Computed values

Q: What does HSE06 give for CsRbNiH₄ (#119) (cell parameters taken from CsRbPdH₄)?
A: The mean distance to the closest neighbouring atom is 1.995 angstrom and the mean distance d_avg of the 4 nearest atoms from the Ni site is 1.542 angstrom.

Task: estimate the MACE-MPA-0+D3(BJ) (machine-learned potential) result for C₄H₄N₈O₂ (#14) (under uniaxial strain of +2.4% in the [001] direction).
Answer: cell volume per atom 11.1 Å^3/atom
In experiments on unstrained C4H4N8O2 (P21/c), the volume is 10.03 Å³/atom (153 K, diffraction).

Q: What does LMBJ give for CaN₆ (#70) ((100) biaxial strain, ε = -2.4%)?
A: The calculated min. direct gap is 4.630 eV.

Task: estimate the SG4 result for Ga₃Al₂N₄Sb (#8).
Answer: density of states within about 0.2 eV of the Fermi energy 0.153 states/eV per atom

Task: estimate the rVV10 result for C₆H₁₄P₄O₄Te₂ (#2) ((001) biaxial strain, ε = +2.4%).
Answer: cell volume per atom 14.1 Å^3/atom

Q: What does WC give for Mg4SSe2Te (Ama2) (remark: doubtful: it includes the strain energy of another functional's geometry)?
A: The E − E(I4̄2m ordering) is 12.86 meV atom⁻¹.

Q: What does SevenNet-l3i5 (machine-learned potential) give for Sc₇Ni₂Te₂ (#44)?
A: The incompressibility is 69 GPa.

Q: What does r2SCAN give for Mn2CoMg (F-43m) (remark: not the ground state)?
A: The density of states within about 0.2 eV of the Fermi energy is 1.099 states/eV per atom, the Fermi velocity averaged over the Fermi surface is 2.403 10⁵ m/s, the spin polarization around the Fermi energy is -66.88 % and the largest on-site spin moment is 3.759 Bohr magnetons.

Task: estimate the OFR2 result for CoPt₂Ni₅ (#139) (under uniaxial strain of +1.5% in the [001] direction).
Answer: magnetization M 0.71 Bohr magnetons per atom

Task: estimate the BEEF-vdW result for KSnH (#11).
Answer: incompressibility 14 GPa

Task: estimate the r2SCAN result for RuCuZn₂ (#123).
Answer: calculated E_g 0.00 eV

Task: estimate the PBEsol result for Pt₄NiCu₅ (#123) ((001) biaxial strain, ε = +2%).
Answer: magnetization M 0.03 Bohr magnetons per atom

Task: estimate the r2SCAN+SOC result for D8m W₅Si₃ ((110) biaxial strain, ε = +0.8%).
Answer: density of states within about 0.4 eV of the Fermi energy 0.549 states/eV per atom

Task: estimate the HSE06@PBE result for Ge₃Si (#12) (under uniaxial strain of +0.5% in the [100] direction).
Answer: calculated E_g 0.94 eV

Task: estimate the PET-OMAD-S (machine-learned potential) result for GeSi₄C₂ (#160) ((0001) biaxial strain, ε = +1%).
Answer: E_strain 1.961 meV atom⁻¹ and average in-plane normal stress (+ tensile, − compressive) 2.101 GPa

Q: What does LDA give for LaMn₂Sn₂ (#139) (remark: not the ground state; doubtful: it includes the strain energy of another functional's geometry)?
A: The formation energy from the elements is -0.05 eV/atom.

Task: estimate the WC result for Mn₃Sn₂Se₂ (#166) (NSP calculation).
Answer: density of states within about 0.4 eV of the Fermi energy 1.650 states/eV per atom

Task: estimate the LDA result for TiTaW₃ (#42).
Answer: density of states within about 0.2 eV of the Fermi energy 0.865 states/eV per atom

Task: estimate the PBEsol+DMFT result for TaRuCoGa (#215).
Answer: largest lasting magnetic moment of any d shell in the paramagnetic regime 0.468 Bohr magnetons, largest instantaneous d-electron local moment 1.469 Bohr magnetons and QP mass enhancement 1.599

Task: estimate the PBEsol result for Ir₇Al (#225).
Answer: cell volume per atom 14.0 Å^3/atom

Task: estimate the HSE06 result for Cu₃P (#221).
Answer: calculated min. direct gap 1.442 eV and hole effective mass m_h* harmonically averaged over directions 0.707 m0

Task: estimate the PBEsol result for Pd6PbSb (C2/m) (P4/mmm order).
Answer: cell volume per atom 16.1 Å^3/atom

Task: estimate the MACE-MPA-0 (machine-learned potential) result for BaSrP2O6 (Cm) (remark: without LO-TO splitting).
Answer: ω_max(Γ) 1074 1/cm

Task: estimate the r2SCAN result for FeSi₂ (#64) ((010) biaxial strain, ε = -1%).
Answer: cell volume per atom 12.0 Å^3/atom
Experimentally, unstrained FeSi2 (Cmce) has a volume of 12.54 Å³/atom (diffraction).

Task: estimate the HSE06 result for CaAu₅Si₂ (#71).
Answer: density of states within about 0.2 eV of the Fermi energy 0.256 states/eV per atom

Task: estimate the PBEsol result for CsAuBr2I (I4/mmm).
Answer: Hill-averaged shear modulus G_H 4.11 GPa, Hill Young's modulus E_H 11.28 GPa, elastic modulus C11 29.72 GPa, elastic modulus C12 15.28 GPa and elastic modulus C13 2.26 GPa

Q: What does optPBE-vdW give for RhAlCu2 (Pmm2)?
A: The cell volume per atom is 13.4 Å^3/atom.

Q: What does MACE-MPA-0+D3(BJ) (machine-learned potential) give for Cu2B2SSe3 (Pc)?
A: The formation energy from the elements is -0.20 eV/atom.

Task: estimate the PBEsol result for Mn₆NiBi₂ (#189) ((101̄0) biaxial strain, ε = -1%) (remark: doubtful).
Answer: spin polarization around the Fermi energy 20.73 %

Task: estimate the PBEsol result for Cd₈SeS₃Te₄ (#6) (P = 1 GPa).
Answer: cell volume per atom 29.1 Å^3/atom

Q: What does r2SCAN give for Zr₃Ge₄ (#63) ((100) biaxial strain, ε = +2%)?
A: The a-axis lattice constant is 3.713 angstrom, the lattice constant b is 10.26 angstrom, the c lattice constant is 14.14 angstrom, the density ρ is 6.956 g/cm³, the mean distance to the closest neighbouring atom is 2.745 angstrom and the minimum first-shell distance around Ge is 2.701 angstrom.

Task: estimate the r2SCAN result for NaYCo₄O₈ (#216) ((001) biaxial strain, ε = -2%) (remark: doubtful).
Answer: hole effective mass m_h* harmonically averaged over directions 6.856 m0